Computed values

At the mTASK level, a (11-20) slab of trigonal MgIn6Sn2 (space group P-3m1) (10.3 Å thick film) (remark: doubtful) shows a near-Fermi-level density of states (DOS, window half-width ≈ 0.2 eV) of 0.300 states/eV per atom.
According to optB88-vdW, In substituting for Zn (site 2 of 8) in trigonal Zn8S3Se4Te (space group P3m1) (1 of 24 replaced) (remark: doubtful: it includes the strain energy of another functional's geometry) has a substitution energy of 1.57 eV.
At the v2-sregTM level, tetragonal CaYC4 (space group P4/nmm) shows a near-Fermi-level density of states (DOS, window half-width ≈ 0.4 eV) of 0.188 states/eV per atom.
At the PBEsol level, In substituting for Cu in ilmenite-type CuVO3 (space group R-3) (1 of 8 replaced) shows a calculated maximum gap around the Fermi energy of 0.351 eV and a calculated E_LUMO − E_HOMO of 0.000 eV.
At the PET-OMAD-S+D3(BJ) (machine-learned potential) level, a (110) slab of cubic RbKCl2 (space group Fm-3m) (8.1 Å thick film) shows a surface energy of 0.38 J/m².
At the MACE-MPA-0+D3(BJ) (machine-learned potential) level, K substituting for Ca in rhombohedral CaSnO3 (space group R-3) (1 of 6 replaced) shows a substitution energy of 4.32 eV.
According to LDA, Zn substituting for As (next to 6 Zr) in trigonal HfZr3Sb2As2 (space group P3m1) (1 of 8 replaced) (remark: doubtful: it includes the strain energy of another functional's geometry) has a substitution energy of 2.80 eV.
At the HSE06 level, V substituting for W in W4Mo5 (space group I4/mmm) (8.33% V) shows a near-Fermi-level density of states (DOS, window half-width ≈ 0.4 eV) of 0.442 states/eV per atom.
According to r²SCAN, a (001) slab of orthorhombic Sc3Se (space group Cmcm) (8.5 Å thick film) has a near-Fermi-level density of states (DOS, window half-width ≈ 0.2 eV) of 1.147 states/eV per atom.
At the PET-OMat-S (machine-learned potential) level, orthorhombic Sc5Si2Te2 (space group Cmce) (remark: without LO-TO splitting) shows a maximum zone-center phonon frequency (no LO-TO splitting) of 307 cm^-1.
At the rev-vdW-DF2 level, Ta substituting for Hf (site 2 of 2) in hexagonal Hf4GaSnN2 (space group P-6m2) (1 of 16 replaced) (remark: doubtful: it includes the strain energy of another functional's geometry) shows a substitution energy of 1.14 eV.
At the GAM level, a (110) slab of orthorhombic Ni2AgCu5 (space group Pmm2) (8.3 Å thick film) shows a near-Fermi-level density of states (DOS, window half-width ≈ 0.2 eV) of 0.528 states/eV per atom.
According to PBEsol, a (10-10) slab of hexagonal GdPdSb (space group P63mc) (11.8 Å thick film) has a near-Fermi-level density of states (DOS, window half-width ≈ 0.2 eV) of 0.253 states/eV per atom, an electron spin polarization in an energy window around E_F of 38.05 % and a largest local magnetic moment (spin contribution) of 6.974 μ_B.
At the r²SCAN level, Ta substituting for Zr in tetragonal Zr4NbGa3 (space group I4/mcm) (6.25% Ta substitution) shows a near-Fermi-level density of states (DOS, window half-width ≈ 0.4 eV) of 0.877 states/eV per atom.
According to r²SCAN, trigonal LaNiO6I (space group P312) has a volume of 13.4 Å³ per atom.
At the r²SCAN level, vanadium substituting for Pt (next to 5 S and 1 Se) in triclinic Pt4S3Se3Te2 (space group P1) (1 of 8 replaced) shows a near-Fermi-level density of states (DOS, window half-width ≈ 0.4 eV) of 0.284 states/eV per atom, an electron spin polarization in an energy window around E_F of 20.82 %, a net spin magnetization integrated over the cell of 2.129 μ_B and a largest local magnetic moment (spin contribution) of 1.982 μ_B.
At the HSE06 level, a (110) slab of tetragonal Sc5Co4Ga (space group P4/mmm) (6.6 Å thick film) (remark: doubtful: it includes the strain energy of another functional's geometry) shows a surface energy of 1.65 J/m².
According to WC, a (110) slab of cubic In2Ge (space group Fm-3m) (11.9 Å thick film) has an E_vac − E_F of 3.98 eV.
At the LDA level, the (11-20) surface of Ti3TaGa2C2 (space group P3m1) (7.6 Å film) shows an E_vac − E_F of 3.26 eV.
According to PBEsol, a (110) slab of orthorhombic FeCo4Pt5 (space group Pmmm) (6.5 Å thick film) has an E_vac − E_F of 5.30 eV.
At the PBEsol level, a (010) slab of monoclinic InGa3AsSb3 (space group Cm) (8.3 Å thick film) (remark: doubtful) shows a near-Fermi-level density of states (DOS, window half-width ≈ 0.2 eV) of 0.319 states/eV per atom.
According to r²SCAN, trigonal Hf4S4SeTe3 (space group P3m1) has a near-Fermi-level density of states (DOS, window half-width ≈ 0.4 eV) of 0.225 states/eV per atom.
According to N12, Zr5FePt2 (space group Pbam) (remark: doubtful: it includes the strain energy of another functional's geometry) has an E_f of -0.58 eV/atom.
According to PBEsol, a (11-20) slab of trigonal BeZn2SeTe2 (space group P3m1) (4.1 Å thick film) has a calculated E_g of 2.71 eV.
According to vdW-DF-C09, orthorhombic VW2GeSi5 (space group Fmm2) has a near-Fermi-level density of states (DOS, window half-width ≈ 0.2 eV) of 0.321 states/eV per atom.
According to r2SCAN+D3(BJ), tetragonal Zr2Ta2Rh (space group I4/mmm) has a calculated E_g of 0.00 eV.
According to DD-RSH-CAM, neutral Xe in an interstitial position in monoclinic RbBeI3 (space group C2/m) (30-atom supercell) has a calculated maximum gap around the Fermi energy of 6.056 eV and a calculated E_LUMO − E_HOMO of 6.056 eV.
At the SG4 level, Cd substituting for Ga in tetragonal LaYPd5Ga2 (space group P4/mmm) (1 of 8 replaced) shows a near-Fermi-level density of states (DOS, window half-width ≈ 0.4 eV) of 0.509 states/eV per atom.
At the r²SCAN level, the (0001) surface of Ta3Te4 (space group P63/m) (8.9 Å film) shows a near-Fermi-level density of states (DOS, window half-width ≈ 0.2 eV) of 0.532 states/eV per atom.
According to rVV10, monoclinic HfTe5 (space group Cm) (remark: doubtful: the gap is so narrow that the bands may be crossed or inverted) has a calculated E_g of 0.10 eV. When HfTe5 (Cmcm) is measured, the band gap is 0.03 eV (single crystal, 185 K, ARPES).
At the MS1 level, a (100) slab of tetragonal La4HfAs5 (space group I4) (9.4 Å thick film) shows an E_vac − E_F of 3.02 eV.
According to PBEsol, tetragonal ScZr3Cu4 (space group P4/mmm) has a C33 of 146.8 GPa, a C44 of 48.69 GPa, a ν_H of 0.379, a longitudinal sound velocity v_l (polycrystalline) of 4.778 km/s, a v_t (polycrystal) of 2.110 km/s and an elastic-constant Debye temperature T_D of 277.4 K.